{"compound": "ordered W₀.₅Mo₀.₅O₃", "space_group": "P4cc, #103", "system": "biaxially strained by -2.4% in the (001) plane, cell otherwise fixed", "method": "HSE06@PBE", "calculated band gap [eV]": 2.62}
{"compound": "β-MoSi₂", "system": "(0001) in-plane biaxial strain of +3%", "method": "HSEsol", "calculated band gap [eV]": 0.56}
{"compound": "ordered AlSe₀.₅S₀.₅", "space_group": "P-6m2, #187", "method": "HSE06@PBE", "calculated band gap [eV]": 1.99}
{"compound": "tetragonal LaOBiS₂", "method": "HSE03", "calculated band gap [eV]": 1.18, "experiment": "band gap 1.0 eV (tetragonal layered, CeOBiS2 type, powder, diffuse reflectance)"}
{"compound": "rhenium bismuth oxide (ReBiO₄)", "space_group": "Cmcm, #63", "method": "HSE", "calculated band gap [eV]": 0.00}
{"compound": "tetragonal CaTiO3", "space_group": "I4/mcm", "system": "on the lattice of SrTiO3", "method": "GGA-PBEsol", "calculated band gap [eV]": 2.23, "experiment": "unstrained CaTiO3 (Pnma): band gap 3.49 eV"}
{"compound": "InGaN2", "space_group": "P3m1", "method": "PBE+D3(BJ)", "calculated band gap [eV]": 0.35, "experiment": "In0.5Ga0.5N (alloy, wurtzite, P63mc): band gap 1.75 eV (film, 295 K, optical absorption)"}
{"compound": "cubic AlLaO₃", "method": "HSE06@PBE", "calculated band gap [eV]": 5.17, "experiment": "AlLaO3 (perovskite): band gap 5.6 eV (d-state bandgap)"}
{"compound": "LiICl₂", "space_group": "R-3m, #166", "system": "external pressure of 4.5 GPa", "method": "DFT-LDA", "calculated band gap [eV]": 0.81}
{"compound": "Ag₅PS₄Cl₂", "space_group": "Amm2, #38", "system": "(010) in-plane biaxial strain of +0.8%", "method": "HSE06@PBE", "calculated band gap [eV]": 2.46, "experiment": "unstrained Ag5PS4Cl2 (Amm2): band gap 2.71 eV (powder, UV-vis-NIR diffuse reflectance)"}
{"compound": "In2Ga2P3As", "space_group": "R3m", "system": "+3% uniaxial strain along [0001]", "method": "GGA-PBEsol", "calculated band gap [eV]": 0.00}
{"compound": "ordered MoSe₀.₅S₁.₅", "system": "two-dimensional structure", "method": "HSE06@PBE", "calculated band gap [eV]": 2.31}
{"compound": "tantalum molybdenum platinum selenide (TaMoPt₂Se₈)", "space_group": "P-6m2, #187", "method": "rev-vdW-DF2", "calculated band gap [eV]": 0.00}
{"compound": "wurtzite CuCl", "space_group": "P6₃mc, #186", "system": "uniaxial ε_[1-100] = +1.6%, ε⊥ = 0", "method": "r2SCANh", "calculated band gap [eV]": 1.84, "experiment": "unstrained CuCl (F-43m): band gap 3.4 eV"}
{"compound": "CaMg2Sb2", "space_group": "P-3m1", "system": "-1.5% biaxial strain in the (0001) plane", "method": "GGA-PBEsol", "calculated band gap [eV]": 0.85}
{"compound": "BaCaFeNbO6", "space_group": "F-43m", "method": "HSE", "remark": "not the ground state", "calculated band gap [eV]": 2.74}